Simulation summary

HgZn3Te4 (space group I-42m) was studied in PET-OMAD-S+D3(BJ) (machine-learned potential), where its V/N equals 28 Å3/atom.
Within r2SCAN, lutetium tantalate (space group Cmc21) (+1% [001] uniaxial strain) is found to have a V/N of 13 Å3/atom. In the lab, unstrained LuTaO4 (P2/c) shows a volume of 11.92 Å³/atom (diffraction).
cadmium diarsenide (space group I4122) was studied in HSE06, where its V/N equals 25 Å3/atom.
BaSrCaFeO6 (space group P4/nmm) was studied in PBEsol, where its V/N equals 13 Å3/atom.
Mg2Al3GaO8 (space group R-3m) was studied in PBEsol, where its V/N equals 10 Å3/atom.
Within Stillinger-Weber (force field), Cd3HgS4 (space group Amm2) (-0.75% isotropic strain within the (010) plane) is found to have a V/N of 27 Å3/atom.
Within optPBE-vdW, Mg2Hf2Pt4SbAs3 (space group C2) is found to have a V/N of 20 Å3/atom.
lanthanum disilicate (space group C2/m) was studied in HSE06, where its V/N equals 15 Å3/atom. In experiments on La2Si2O7 (P-1), the volume is 13.17 Å³/atom (diffraction).
Within EAM (force field), Pt2Pd2Fe5 (space group C2/m) is found to have a V/N of 13 Å3/atom.
Within PET-OMat-S (machine-learned potential), PbMg5S4Se2 (space group P3m1) is found to have a V/N of 26 Å3/atom.
PtN2O2 (space group R-3m) (+2.4% uniaxial strain along [1-100]) was studied in vdW-DF-cx, where its V/N equals 13 Å3/atom.
RhNiCu5 (space group Cm) was studied in PBEsol, where its V/N equals 12 Å3/atom.